First-principles data

- β-brass (CuZn) (Pm-3m): LDA DOS within ~0.2 eV of E_F 0.237 states/eV per atom, average band velocity magnitude at E_F 13.74 10⁵ m/s
- indium gold oxide (InAu3O2) (Pmma, orthorhombic), +1.5% uniaxial strain along [001]: PET-OMat-S (machine-learned potential) strain energy E_s 0.362 meV atom⁻¹, uniaxial stress (tension positive) 0.382 GPa
- lithium strontium niobium oxide (LiSr3NbO6) (R-3c, rhombohedral): SevenNet-l3i5 (machine-learned potential) cell volume per atom 14.6 Å³/atom
- InGaS2 (P-6m2), +1% biaxial strain in the (0001) plane: PBE+rVV10L hole effective mass (harmonic mean over directions) 0.308 m_0
- Fe3Co2Ni intermetallic (P4/mmm, tetragonal): r²SCAN net magnetization 2.27 μB per atom
- Fe2Co3Mn3 intermetallic (R-3m, rhombohedral): PW91 net magnetization 1.95 μB per atom
- NaCl-type strontia: RPBE cell volume per atom 18.3 Å³/atom; vs measured: volume 17.01 Å³/atom (diffraction)
- orthorhombic lithium indium selenide, -2% biaxial strain in the (010) plane: PBEsol ε_s 8.8; vs measured: unstrained LiInSe2 (orthorhombic, Pna21): static permittivity 8.5
- zinc-blende aluminium phosphide: PBE0 calculated lowest direct band-gap energy E_dir 4.688 eV; vs measured: smallest direct gap 3.6 eV (298 K, at zone centre)
- stishovite (silicon dioxide) (P42/mnm, tetragonal): PBEsol (remark: doubtful: it includes the strain energy of another functional's geometry) total-energy difference E − E_P3121 62.12 meV atom⁻¹
- ordered RuGe0.25Si0.75 (R3, rhombohedral), +2.4% uniaxial strain along [0001]: HSE06@PBE (remark: doubtful: the step to a band edge, which was taken from another method's bands, may not hold here) calculated bandgap 0.25 eV
- C2S (P63mc, hexagonal): SevenNet-0 (machine-learned potential) total-energy difference E − E_Pnma 230.7 meV atom⁻¹
- ordered Hf0.75Zr0.25O2 (C222, orthorhombic): r²SCAN cell volume per atom 14.0 Å³/atom
- Bi2YO4Cl (P4/mmm, tetragonal), +0.75% biaxial strain in the (110) plane: LDA cell volume per atom 16.2 Å³/atom; vs measured: unstrained Bi2YO4Cl (P4/mmm): volume 16.46 Å³/atom (diffraction)
- Ti7NbC4 (R3m), +1.2% biaxial strain in the (10-10) plane: WC DOS within ~0.4 eV of E_F 0.566 states/eV per atom
- NbWTaSi6 (Fmm2): PBEsol DOS within ~0.2 eV of E_F 0.262 states/eV per atom
- Na3VF7 (P4/mbm): r²SCAN net magnetization 0.09 μB per atom
- Se (P3121): r²SCAN (remark: doubtful: it relaxed to a cell whose proportions differ from the given one's by over 8%) cell volume per atom 28.6 Å³/atom; vs measured: volume 27.10 Å³/atom (diffraction)
- AgMnTlO3 (Pnma): PBE+U largest local spin magnetic moment μ_spin 3.320 μB
- MnTe (P63/mmc), +2.4% biaxial strain in the (0001) plane: PET-OMat-S (machine-learned potential) (remark: doubtful: it relaxed to a cell whose proportions differ from the given one's by over 8%) strain energy E_s 7.757 meV atom⁻¹, mean in-plane stress σ_∥ (positive = tensile) 1.999 GPa
- B3N2As (P3m1, trigonal), on the lattice of B3N2P: LDA calculated bandgap 0.00 eV
- Zr3PbO4F6 (Fm-3m, cubic), at 12 GPa: PBEsol electron effective mass 0.99 m_0
- potassium tetrafluoroindate (I-4m2, tetragonal), on the lattice of KGaF4: PBE lowest optical phonon frequency at Γ (imaginary shown as negative) -101.9 1/cm, mean high-frequency relative permittivity 2.155
- BaCaZr2O6 (Imm2): PBEsol a 5.852 angstrom, cell parameter along the b axis 8.143 angstrom, lattice parameter c 5.804 angstrom, ρ 5.473 g/cm3, mean nearest-neighbour distance 2.169 angstrom, smallest first-neighbour distance of zirconium 2.070 angstrom
- MoSeTe (Pm, monoclinic): rev-vdW-DF2 smallest first-neighbour distance of selenium 2.538 angstrom, longest Se–neighbour distance in the first coordination sphere 2.562 angstrom
- titania (P42/nmc, tetragonal), on the lattice of HfO2: PBE (remark: without LO-TO splitting) highest phonon wavenumber at q = 0 (without LO–TO splitting) 563 1/cm; vs measured: unstrained TiO2 (rutile, P42/mnm): highest zone-centre phonon 24.78 THz (B2g mode, Raman scattering)
- germanium monosulfide, 2D sheet: r²SCAN electron affinity 3.28 eV
- WMo2 intermetallic (P-3m1, trigonal), +3% uniaxial strain along [0001]: r²SCAN (remark: doubtful) strain energy E_s 11.98 meV atom⁻¹
- Zn2CdS2Se (P3m1, trigonal): PBE+D3(BJ) hole effective mass (harmonic mean over directions) 0.355 m_0
- zinc-blende gallium antimonide, +1% uniaxial strain along [111]: LDA lowest optical phonon frequency at Γ (imaginary shown as negative) 226.6 1/cm
- ordered AlP0.25As0.75 (Cm, monoclinic): GFN1-xTB (tight binding) lowest optical phonon frequency at Γ (imaginary shown as negative) 49.36 1/cm
- ordered Sn0.5Si0.5O2 (Pmn21, orthorhombic), +1% biaxial strain in the (001) plane: PBE hole effective mass (harmonic mean over directions) 1.761 m_0, strain energy E_s 2.181 meV atom⁻¹, mean in-plane stress σ_∥ (positive = tensile) 3.554 GPa